Compound  Symmetry  Case  Method  Remark  Calculated band gap [eV]  measured
lithium magnesium zinc nitride (Li2MgZnN2)  R3m  (11-20) surface, d_slab = 3.5 Å  DFT-HSE06  -  1.66  -
Pt-Ag-Ga compound Pt2AgGa2  P4/mbm  (100) surface, d_slab = 3.7 Å  DFT-PBEsol  -  0.00  -
Pt-Ag compound Pt5Ag4  I4/mmm  -  DFT-PBEsol  -  0.00  -
Cu2TeSe3  Cc  -  r2SCAN+SOC  -  0.42  -
SrCuSF(100) surface  P4/nmm  d_slab = 13.6 Å  HISS  -  3.09  bulk SrCuSF (P4/nmm): band gap = 3.1 eV
ordered Hf0.5Ti0.5Se2  -  2D sheet  HSEsol  -  0.55  -
hafnium vanadium oxide (HfVO4)  Pmmm  -  DFT-HSE06  doubtful  2.01  -
potassium scandium sulfide (KScS2)  R-3m  -  DFT-r2SCAN  -  2.13  -
Sr-Rh-Ag compound Sr4RhAg2  C2/m  -  HSE12  -  0.00  -
strontium zirconium oxide  Imma  -  DFT-PBEsol  -  3.57  -
KCrS2  P-3m1  (10-10) surface, 6.2 Å film  DFT-PBEsol  -  0.00  -
potassium palladium hydride (K2PdH6)  Fm-3m  -  PBEsol+DMFT  -  3.34  -